First-principles data

Task: estimate the HSE06 hybrid DFT result for Cs2TiBr6 (Fm-3m).
Answer: calculated band gap 2.71 eV
Experimentally, it has a band gap of 1.8 eV (quasi-direct).

Task: estimate the DD-r2SCANH with spin-orbit coupling result for ScInS$_2$ (R$\bar{3}$m, #166).
Answer: calculated band gap 0.97 eV

Q: What does HSE06 hybrid DFT give for AgIn$_2$Te$_3$I (Cm, #8)?
A: The calculated band gap is 1.27 eV.

Q: What does DD-r2SCANH with spin-orbit coupling give for ScInSe$_2$ (R$\bar{3}$m, #166)?
A: The calculated band gap is 0.66 eV.

Task: estimate the an optimally tuned hybrid with spin-orbit coupling result for Ca$_2$PI (R$\bar{3}$m, #166).
Answer: calculated band gap 2.75 eV

Task: estimate the DD-r2SCANH with spin-orbit coupling result for rubidium hexabromotitanate(IV) (Rb$_2$TiBr$_6$) (Fm$\bar{3}$m, #225).
Answer: calculated band gap 3.49 eV

Q: What does HSE06 hybrid DFT give for Ba$_2$SbI (R$\bar{3}$m, #166)?
A: The calculated band gap is 1.53 eV.

Task: estimate the r2SCAN+rVV10 result for Cs2ZrCl6 (Fm-3m).
Answer: calculated band gap 4.04 eV
In the lab, Cs2ZrCl6 (Fm-3m) shows an optical gap of 4.77 eV (nanostructure, UV-visible absorption onset).

Task: estimate the DD-r2SCANH with spin-orbit coupling result for Ag$_2$SiS$_3$ (Cmc2$_1$, #36).
Answer: calculated band gap 2.81 eV

Q: What does r2SCAN+rVV10 give for CuGa2Te3I (Cm)?
A: The calculated band gap is 0.71 eV.

Q: What does DD-RSH-CAM with spin-orbit coupling give for MgIn2S4 (I-42m)?
A: The calculated band gap is 3.43 eV.

Q: What does HSE06 hybrid DFT give for chalcopyrite copper aluminum disulfide?
A: The calculated band gap is 3.16 eV.
In the lab, it shows a band gap of 3.4 eV.